{"compound": "FeO", "space_group": "P42/mmc", "method": "MS-B86bl", "remark": "not the ground state", "volume [Å³/atom]": 10, "observed": "FeO (R-3m): volume = 10.04 Å³/atom (12 K, diffraction)"}
{"compound": "InGa2NAs2", "space_group": "Imm2, No. 44", "method": "TASK", "density of states within about 0.2 eV of the Fermi level [states/eV per atom]": 0.027}
{"compound": "anti-Ruddlesden-Popper Sr4Sb2O", "space_group": "I4/mmm, No. 139", "method": "MACE-MPA-0 (machine-learned potential)", "volume [Å³/atom]": 31}
{"compound": "HfV2Rh9", "space_group": "P-3m1, No. 164", "system": "+0.8% biaxial strain in the (0001) plane", "method": "r²SCAN-L", "density of states within about 0.4 eV of the Fermi level [states/eV per atom]": 0.757}